| Crystal | Symmetry | Case | Method | Remark | Result | lab value |
|---|---|---|---|---|---|---|
| ZrVC2 | P4/mmm, no. 123 | - | PET-OMAD-S (machine-learned potential) | - | volume 11 Å³/atom | - |
| Heusler TiFe2Sn | Fm-3m, no. 225 | - | r²SCAN | - | volume 13 Å³/atom | volume = 13.96 Å³/atom (diffraction) |
| ordered Ta0.5Nb0.5N | P-6m2, no. 187 | in the unit cell of TaNbC2 | GGA-PBE | doubtful | density of states within about 0.2 eV of the Fermi level 0.084 states/eV per atom | - |
| TiNiGe half-Heusler | - | - | WC | - | computed band gap 0.7 eV | - |